orthorhombic Sb2 Te3(0 1 0) (No. 71), 12.5 Å film
functional: PBEsol
work function: 4.28 eV
experiment: Sb2 Te3 (R-3m): work function = 4.45 eV (bulk material value)

rock salt InN(0 0 1) (No. 225), 4.7 Å film
functional: r2SCAN
remark: doubtful
work function: 4.31 eV

orthorhombic Al2 Cu1(0 1 0) (No. 65), 11.6 Å film
functional: PW91
work function: 4.47 eV

rhombohedral Pd1 Pt1 S1 Te1 (No. 160), free-standing 2D crystal, 3 layers
functional: r2SCAN+D3(BJ)
remark: doubtful
work function: 5.74 eV

monoclinic Co2 Ga1 Li1 O4(0 1 0) (No. 12), 5.7 Å film
functional: r2SCAN+rVV10
work function: 4.67 eV

orthorhombic Si1 Ti1(0 1 0) (No. 65), 4.1 Å film
functional: r2SCAN
work function: 3.63 eV

H1 Nb1, slab cut parallel to the (001) plane, about 8 Å thick, with Br for the outermost H
functional: PBEsol
work function: 3.81 eV

Nb4AlTe8 (F-43m), (001) surface, 11.2 Å film
functional: revPBE
work function: 4.65 eV

E-phase TiNiSi(1 0 0), 9.2 Å film
functional: PBE
work function: 4.70 eV

corundum-type Ti2O3(0001) (No. 167), 6.9 Å film
functional: PBEsol
work function: 3.15 eV
experiment: Ti2O3 (R-3c): work function = 3.9 eV (single crystal, (10-12) face, UHV cleaved)

2H graphite (C), free-standing 2D crystal, 2 layers
functional: LDA
remark: doubtful
work function: 4.52 eV
experiment: C (graphene, P63/mmc): work function = 4.34 eV (monolayer, film)

rhombohedral Fe1 Pd1(11-20) (No. 166), 9.3 Å film
functional: optB88-vdW
work function: 4.67 eV